First-principles data

- rhombohedral Mo2MgN3 [R-3m]: r2SCAN meta-GGA atomic volume 9.8 Å³ per atom
- cubic K3HTe [Pm-3m]: r2SCAN meta-GGA atomic volume 30.4 Å³ per atom
- monoclinic Ag3SBr3Cl [C2], NM calculation: r2SCAN+rVV10 atomic volume 24.5 Å³ per atom
- monoclinic SnBeNaF7 [P21/c]: r2SCAN+rVV10 atomic volume 16.3 Å³ per atom
- tetragonal Bi2AcNaTe [P4/nmm]: r2SCAN+rVV10 atomic volume 32.0 Å³ per atom
- rhombohedral PbCs2GeI6 [R-3]: r2SCAN+rVV10 atomic volume 44.4 Å³ per atom
- cubic GaLa3 [Pm-3m]: r2SCAN+rVV10 atomic volume 29.4 Å³ per atom
- rhombohedral Cu2NaSi [R-3m]: DFT (PBE) atomic volume 19.0 Å³ per atom
- Ca2NiHg [Fm-3m]: r2SCAN meta-GGA atomic volume 23.1 Å³ per atom
- cubic Mg2ScY [Fm-3m]: r2SCAN meta-GGA atomic volume 25.4 Å³ per atom
- rhombohedral AlLi3F6 [R3]: r2SCAN meta-GGA atomic volume 9.2 Å³ per atom
- tetragonal ZrCs2H4F2 [I4/mmm]: r2SCAN+rVV10 atomic volume 21.9 Å³ per atom
- tetragonal MgAg2GeS4 [I-4]: r2SCAN meta-GGA atomic volume 22.4 Å³ per atom
- monoclinic Na3YB2O6 [P21/c]: r2SCAN meta-GGA atomic volume 12.1 Å³ per atom [measured: volume = 12.17 Å³/atom (diffraction)]
- BaAg2Se2 [Pnma]: r2SCAN+rVV10 atomic volume 25.4 Å³ per atom
- monoclinic MgCdS4C4N4 [P21]: r2SCAN meta-GGA atomic volume 29.1 Å³ per atom
- trigonal Tc [P-3m1]: r2SCAN+rVV10 atomic volume 14.2 Å³ per atom [measured: Tc (P63/mmc): volume = 14.30 Å³/atom (diffraction)]
- Fe2PtGe [F-43m]: r2SCAN meta-GGA atomic volume 13.4 Å³ per atom
- defect chalcopyrite Ga2ZnSe4: r2SCAN meta-GGA atomic volume 24.2 Å³ per atom
- monoclinic SiOHF3 [Pc]: r2SCAN+rVV10 atomic volume 8.6 Å³ per atom
- ScOBr [P4/nmm]: r2SCAN meta-GGA atomic volume 18.8 Å³ per atom [measured: ScOBr (Pmmn): volume = 20.36 Å³/atom (293 K, diffraction)]
- hexagonal ZnRb6S4 [P63mc]: r2SCAN+rVV10 atomic volume 31.7 Å³ per atom
- tetragonal Cu2Mg5Ge [I4/mcm]: r2SCAN meta-GGA atomic volume 18.4 Å³ per atom
- hexagonal Mo3HgTe2Se4 [P-6m2]: r2SCAN+rVV10 atomic volume 22.9 Å³ per atom
- BeSi2O5 [P2/c]: r2SCAN meta-GGA atomic volume 11.6 Å³ per atom
- tetragonal BeYbF4 [I41/a]: r2SCAN meta-GGA atomic volume 11.2 Å³ per atom
- orthorhombic Zn2BaGe2O7 [Cmcm]: r2SCAN meta-GGA atomic volume 15.1 Å³ per atom
- orthorhombic Na4K2Te5 [Immm]: r2SCAN meta-GGA atomic volume 33.5 Å³ per atom
- orthorhombic SbI3 [Pnma]: r2SCAN+D4 atomic volume 43.4 Å³ per atom [measured: SbI3 (R-3): volume = 42.20 Å³/atom (diffraction)]
- hexagonal LaLiI2 [P63/mmc]: r2SCAN+rVV10 atomic volume 29.9 Å³ per atom
- NaAsTe2 [C2/c]: r2SCAN meta-GGA atomic volume 31.6 Å³ per atom
- trigonal ScY3CaSi3 [P-31m]: DFT (PBEsol) atomic volume 23.1 Å³ per atom